Computed values

TiTaW₂Mo₄ (P4/mmm), biaxial ε∥ = +2.25%, (001) plane by vdW-DF2 => volume 18 A^3/atom
B1 indium(III) nitride by r2SCAN => volume 13 A^3/atom [measured: InN (P63mc): volume 15.39 Å³/atom (diffraction)]
Janus SnSSe (P3m1) by PBE+D3(BJ) => volume 24 A^3/atom
PtPd₃SiGe₃ (Pm) by PET-MAD-S 1.6 (machine-learned potential) => volume 16 A^3/atom
GeSiO₄ (C2), biaxial ε∥ = -0.75%, (001) plane by PET-OMat-S (machine-learned potential) => volume 16 A^3/atom
MgCu2Se2 (P-4m2), +0.5% uniaxial strain along [100] by PET-MAD-S 1.6 (machine-learned potential) => volume 20 A^3/atom
MgZnSe₂ (P3m1) by LDA => volume 24 A^3/atom
Mn₃Co₃Ni₂N₂ (Pmmm) by PET-OMat-S (machine-learned potential) => volume 11 A^3/atom
ZrSi₂O₆ (C222) by SevenNet-0 (machine-learned potential) => volume 18 A^3/atom
Pb₃HfTi₂O₉ (P3̄m1) by r2SCAN => volume 13 A^3/atom
IrNi3Ge2Si2 (Pm), +3% biaxial strain in the (001) plane by PBE => volume 14 A^3/atom
Y₂GeSiO₇ (Cm) by PBE => volume 14 A^3/atom
zinc-blende mercury oxide by PBE => volume 19 A^3/atom [measured: HgO (Imm2): volume 16.13 Å³/atom (diffraction)]
scandium orthotantalate (Pc), at a pressure of 3 GPa by PBEsol => volume 11 A^3/atom
Ni6InAs (P4/mmm), -1.5% biaxial strain in the (001) plane by PBE => volume 12 A^3/atom
La2NiZnSb4 (P-4m2) by PBEsol => volume 24 A^3/atom
CoNiSn₂ (P3̄m1) by MACE-MPA-0 (machine-learned potential) => volume 17 A^3/atom
TiWAl₄ (Amm2) by PBE => volume 16 A^3/atom
LaYTi₂S₆ (Fm3̄m) by PBEsol => volume 20 A^3/atom
MgZnO₂ (P3m1) by PBE => volume 12 A^3/atom
Hf₃NbTi₂C₆ (C2/m), biaxial ε∥ = -0.5%, (001) plane by PBE => volume 11 A^3/atom
HfTi₃Si₄ (P2₁/m), uniaxial strain ε = -2.25% along [100] by MACE-MPA-0 (machine-learned potential) => volume 15 A^3/atom
VZr₂Se₆ (P3̄m1) by LDA => volume 22 A^3/atom
C15 TiCo2 (Fd-3m) by revTPSS => volume 12 A^3/atom [measured: volume 12.55 Å³/atom (diffraction)]